Calculated properties

SevenNet-0 (machine-learned potential) predicts that YAgOS [I-4m2] has an average volume per atom of 18.2 Å³/atom. Stillinger-Weber (force field) predicts that CdZnSSe [Pmm2] (+0.75% biaxial strain in the (100) plane) has an average volume per atom of 24.0 Å³/atom. DFT-LDA gives KHF2 [I4/mcm] (under uniaxial strain of +0.75% in the [100] direction) an average volume per atom of 12.2 Å³/atom. In experiments on unstrained KHF2 (I4/mcm), the volume is 13.68 Å³/atom (diffraction). DFT (PBE) gives InAgTe2 [P-421m] (+3% (100) biaxial strain) an average volume per atom of 30.6 Å³/atom. Measurements on unstrained InAgTe2 (I-42d) find a volume of 33.02 Å³/atom (diffraction).